Computed values

Compound & Space group & Case & Method & Result & observed \\
\hline
Zr2CN & R-3m, rhombohedral & - & DFT (PBEsol) & lattice constant a 3.261 Å; lattice constant c 16.00 Å & - \\
Cu2InAlO4 & P-3m1 & - & DFT (PBE) & lattice constant a 3.110 Å; lattice constant c 11.64 Å; density 5.668 g/cm³; mean distance to the nearest neighbour 1.916 Å; shortest distance between two atoms 1.858 Å & - \\
RuPtCoAl3 & P4mm, tetragonal & substitutional copper impurity at the ruthenium site (Cu_Ru), sublattice concentration 1/4 & DFT (PBEsol) & lattice constant a 2.986 Å; lattice constant c 8.682 Å; mean distance from the doped site to its 14 nearest neighbours 2.738 Å; change in volume per atom -0.060 % & - \\
Mn3Sn & P63/mmc, hexagonal & - & DFT (PBEsol) & lattice constant a 5.366 Å; lattice constant c 4.248 Å; density 8.888 g/cm³; mean distance to the nearest neighbour 2.494 Å; shortest distance between two atoms 2.429 Å & - \\
α-PbO2-type GeO2 & Pbcn, orthorhombic & substitutional aluminum impurity at the germanium site (Al_Ge), sublattice concentration 1/8 & DFT (PBEsol) & lattice constant a 4.293 Å; lattice constant b 5.359 Å; lattice constant c 4.792 Å; mean distance from the doped site to its 6 nearest neighbours 1.901 Å; change in volume per atom -0.167 % & - \\
Sn2GeS2Se4 & Cm, monoclinic & - & PBE+D3(BJ) & lattice constant a 19.26 Å; lattice constant b 3.712 Å; lattice constant c 5.889 Å; density 5.443 g/cm³; mean distance to the nearest neighbour 2.585 Å; β of the conventional cell 90.49 ° & - \\
2H-WTe2 & P63/mmc, hexagonal & - & rev-vdW-DF2 & lattice constant a 3.542 Å; lattice constant c 14.16 Å; density 9.477 g/cm³; mean distance to the nearest neighbour 2.737 Å; mean spacing of the layers 7.079 Å & WTe2 (orthorhombic, Pmn21): density 9.49 g/cm³ \\
ordered Ge0.25Si0.75 & Pmc21, orthorhombic & - & r2SCAN meta-GGA & lattice constant a 3.865 Å; lattice constant b 6.694 Å; lattice constant c 6.394 Å & - \\
SiC & C2/m & B substituting for C, 1 in 14 & PBE+D3(BJ) & lattice constant a 3.716 Å; lattice constant b 9.766 Å; lattice constant c 3.160 Å; mean distance from the doped site to its nearest neighbour 1.473 Å; change in volume per atom -0.019 % & - \\
rock-salt TaC & Fm-3m, cubic & - & r2SCAN meta-GGA & lattice constant a 4.462 Å; density 14.43 g/cm³; mean distance to the nearest neighbour 2.231 Å; mean distance from Ta to its 6 nearest neighbours 2.231 Å & a = 4.455 Å, density 14.48 g/cm³ (theoretical density) \\
Pd2AuAg & P2/m, monoclinic & substitutional platinum impurity at the palladium site (Pt_Pd) (next to 2 Ag, 4 Au and 6 Pd), sublattice concentration 1/16 & DFT (PBEsol) & lattice constant a 4.845 Å; lattice constant b 2.806 Å; lattice constant c 4.868 Å; mean distance from the doped site to its 12 nearest neighbours 2.803 Å; change in volume per atom 0.052 % & - \\
HgZnSe2 & R3m & Ga substituting for Hg, under -1% of biaxial strain in the (0001) plane ({111} on the underlying cubic axes), 1 in 7 & DFT (PBEsol) & lattice constant a 4.108 Å; lattice constant c 20.65 Å; mean distance from the doped site to its 4 nearest neighbours 2.438 Å; change in volume per atom -0.373 % & - \\
In3Ga4P2As5 & R3m, rhombohedral & - & r2SCAN meta-GGA & lattice constant a 4.097 Å; lattice constant c 70.53 Å & - \\
ordered Ba0.5Sr0.5TiO3 & P4mm, tetragonal & substitutional zirconium impurity at the titanium site (Zr_Ti) (6-fold site), sublattice concentration 1/6 & DFT (PBE) & lattice constant a 4.008 Å; lattice constant c 8.176 Å; mean distance from the doped site to its 6 nearest neighbours 2.087 Å; change in volume per atom 2.142 % & - \\
CoNiCu2 & Pmm2, orthorhombic & - & DFT (PBE) & lattice constant a 2.517 Å; lattice constant b 3.557 Å; lattice constant c 10.19 Å; density 8.912 g/cm³; mean distance to the nearest neighbour 2.485 Å; mean distance from Cu to its 12 nearest neighbours 2.538 Å & - \\
LaAlO3 & I4/mcm & Hg substituting for Al, 1 in 8 & DFT (PBEsol) & lattice constant a 5.417 Å; lattice constant c 7.762 Å; mean distance from the doped site to its 6 nearest neighbours 2.162 Å; change in volume per atom 5.240 % & - \\
Na3Bi & Fm-3m, cubic & substitutional antimony impurity at the bismuth site (Sb_Bi), sublattice concentration 1/8 & DFT (PBEsol) & lattice constant a 7.583 Å; mean distance from the doped site to its 8 nearest neighbours 3.250 Å; change in volume per atom -0.653 % & - \\
TaS2 & R-3m, rhombohedral & - & PBE+D3(BJ) & lattice constant a 3.330 Å; lattice constant c 35.31 Å & a = 3.34, c = 35.94 Å (delta) \\
CuPt-ordered In0.5Ga0.5P & - & substitutional cadmium impurity at the indium site (Cd_In), sublattice concentration 1/7 & DFT (PBEsol) & lattice constant a 3.978 Å; lattice constant c 19.79 Å; mean distance from the doped site to its 4 nearest neighbours 2.495 Å; change in volume per atom -0.444 % & - \\
LuBiAl2O6 & R3 & Sn substituting for Bi, 1 in 4 & r2SCAN meta-GGA & lattice constant a 5.280 Å; lattice constant c 13.01 Å; mean distance from the doped site to its 6 nearest neighbours 2.281 Å; change in volume per atom -0.321 % & - \\
CuSn5O6 & P4mm & - & rev-vdW-DF2 & lattice constant a 3.843 Å; lattice constant c 13.89 Å & - \\
BiSb3Te6 & Cm, monoclinic & - & PBE+D3(BJ) & lattice constant a 15.33 Å; lattice constant b 4.263 Å; lattice constant c 9.604 Å & - \\
AlSb & P3m1, trigonal & substitutional sulfur impurity at the antimony site (S_Sb), doped at 1 in 18, biaxially strained by +2.25% in the (0001) plane & DFT-LDA & lattice constant a 4.418 Å; lattice constant c 6.927 Å; mean distance from the doped site to its 4 nearest neighbours 2.520 Å; change in volume per atom -1.583 % & - \\
Ti6TaVC4 & Cm, monoclinic & substitutional hafnium impurity at the titanium site (Hf_Ti) (site 4 of 4), sublattice concentration 1/12 & DFT (PBE) & lattice constant a 10.54 Å; lattice constant b 6.089 Å; lattice constant c 6.110 Å; mean distance from the doped site to its 3 nearest neighbours 2.235 Å; change in volume per atom 1.732 % & - \\
ZrHfSiO6 & P2, monoclinic & - & DFT (PBEsol) & lattice constant a 5.700 Å; lattice constant b 6.386 Å; lattice constant c 5.733 Å; density 3.513 g/cm³; mean distance to the nearest neighbour 1.767 Å; mean distance from Hf to its 4 nearest neighbours 1.932 Å & - \\
BiSb3S3Te3 & Cm, monoclinic & - & PBE+D3(BJ) & lattice constant a 14.81 Å; lattice constant b 4.049 Å; lattice constant c 9.198 Å & - \\
In3Ga2AlP6 & P3m1, trigonal & - & r2SCAN meta-GGA & lattice constant a 4.015 Å; lattice constant c 19.74 Å & - \\
GeCSi10 & P1 & Mg substituting for Si (site 7 of 10), 1 in 30 & r2SCAN meta-GGA & lattice constant a 3.755 Å; lattice constant b 7.616 Å; lattice constant c 8.347 Å; mean distance from the doped site to its 4 nearest neighbours 2.568 Å; change in volume per atom 1.110 % & - \\
SrTiO3 & R3m, rhombohedral & - & DFT (PBE) & lattice constant a 5.576 Å; lattice constant c 6.857 Å & - \\
ordered W0.5Mo0.5 & Pmm2, orthorhombic & - & DFT (PBEsol) & lattice constant a 4.444 Å; lattice constant b 4.445 Å; lattice constant c 6.284 Å & - \\
ZrAsBr & - & 2D slab & DFT-LDA & lattice constant a 3.736 Å; height between the outermost atoms 3.222 Å & - \\
Al2B3N5 & Imm2, orthorhombic & - & DFT (PBEsol) & lattice constant a 2.752 Å; lattice constant b 13.71 Å; lattice constant c 4.009 Å; density 3.436 g/cm³; mean distance to the nearest neighbour 1.637 Å; mean distance from Al to its 4 nearest neighbours 1.845 Å & - \\